* disilicon dinitride oxide (Si2N2O) (space group Cmc21), (110) surface, 18.9 Å thick layer: PBE+D2 calculated smallest direct gap 3.875 eV
* TiHfSi2 (space group P21/m): optB86b-vdW (remark: doubtful: it includes the strain energy of another functional's geometry) formation energy -0.78 eV per atom
* NbN (space group I41md): r2SCAN shear modulus (Hill average) 244.8 GPa, Young's modulus (Hill average) 589.2 GPa, elastic constant C11 726.4 GPa, elastic constant C12 150.9 GPa, elastic constant C13 146.4 GPa, elastic constant C33 645.3 GPa [experiment: NbN (hexagonal epsilon-NbN, P63/mmc): shear modulus = 200.5 GPa (ceramic, 300 K, ultrasonic interferometry); NbN (ε, hexagonal, P63/mmc): Young's modulus = 480 GPa]
* Cu2Sb-type MnAlGe (space group P4/nmm), (001) surface, 17.5 Å film: LDA density of states within about 0.2 eV of the Fermi level 0.681 states/eV per atom, spin polarisation near the Fermi level -40.19 %, largest spin moment on one atom 1.869 μB
* Au2CoSn (space group P4mm): PBEsol lattice constant a 3.311 Å, lattice constant c 6.006 Å, density 14.41 g/cm³, mean distance to the nearest neighbour 2.720 Å, mean distance from Co to its 10 nearest neighbours 2.772 Å
* ZrHfN2 (space group P-6m2), F on the N site (FN), on 1 of 18 sublattice sites: LDA lattice constant a 3.128 Å, lattice constant c 5.402 Å, mean distance from the doped site to its 6 nearest neighbours 2.350 Å, change in volume per atom 0.690 %
* PbFCl-type calcium hydride bromide, sheet, 1 layer thick: r²SCAN+D3(BJ) ionization potential 7.12 eV
* Fe2SeTe(11-20) slab (space group P-6m2), 8.0 Å thick layer: PBE mean distance to the nearest neighbour 2.532 Å, distance between the film's outermost nuclei 8.805 Å, shortest distance between two atoms 2.468 Å
* D022 Pd3Nb (space group I4/mmm), neutral Nb-on-Pd antisite defect (NbPd) (site 2 of 2), 36-atom cell, Nb-rich growth conditions: PBEsol formation energy 0.91 eV
* FeRhGe (space group P-62m): PBEsol density of states within about 0.4 eV of the Fermi level 0.850 states/eV per atom, spin polarisation near the Fermi level -63.89 %, largest spin moment on one atom 2.662 μB
* GeSSe, sheet: PBE (remark: doubtful) electron affinity 5.86 eV
* barium titanate (BaTiO3) (space group Amm2), biaxially strained by +2.4% in the (001) plane: HSE06 calculated widest gap near the Fermi level 3.557 eV, calculated gap between filled and empty levels 3.557 eV [experiment: BaTiO3 (P4mm): band gap = 3.2 eV (undoped)]
* Ga2AlPSb2 (space group P3m1), (11-20) surface, 6.3 Å film: PBEsol electron affinity 4.91 eV
* CaMgSi (space group Pnma), (001) surface, 16.5 Å film: PBEsol (remark: doubtful: the gap is so narrow that the bands may be crossed or inverted) calculated band gap 0.08 eV [experiment: bulk CaMgSi (Pnma): band gap = 0.26 eV (photoemission)]
* Nb2TaCN2(001) slab (space group Immm), 9.4 Å thick layer: PBEsol density of states within about 0.2 eV of the Fermi level 0.552 states/eV per atom
* copper (Cu) (space group Fm-3m), (001) surface, 10.7 Å thick layer: PBE (remark: doubtful) density of states within about 0.2 eV of the Fermi level 0.333 states/eV per atom
* ZnMn (space group Pm-3m): LDA net magnetic moment 1.35 μB per atom
* K5Cl3Br2 (space group Immm), (100) surface, 6.7 Å film: PBEsol ionization potential 5.57 eV
* In2ScN3(100) slab (space group Cmc21), 16.0 Å thick layer: PET-OMat-S+D3(BJ) (machine-learned potential) surface energy 1.67 J/m²
* SeS3 (space group Im-3m): PBEsol formation energy 0.34 eV per atom
* orthorhombic MgGeN2 (space group Pna21), (100) surface, 8.3 Å film: HSE06@PBE ionization potential 5.75 eV
* AlGaIn2As4(010) slab (space group Cm), 4.2 Å thick layer: PBE surface energy 0.41 J/m²
* double perovskite MoZnBa2O6(110) slab, 11.6 Å thick layer: WC (remark: doubtful: it includes the strain energy of another functional's geometry) surface energy 0.95 J/m²
* Ni2GeSi, (100) film, approximately 9 Å thick, with Sn on the outermost Ge sites: LDA work function 4.54 eV